Simulation summary

Crystal	Symmetry	Functional	Volume [Å³ per atom]	experiment
monoclinic ordered Rb0.5K0.5Al0.75Ga0.25H4	C2/m	GGA-PBEsol	11.8	-
body-centered cubic potassium	-	vdW-DF2	63.0	volume 72.23 Å³/atom (78 K, diffraction)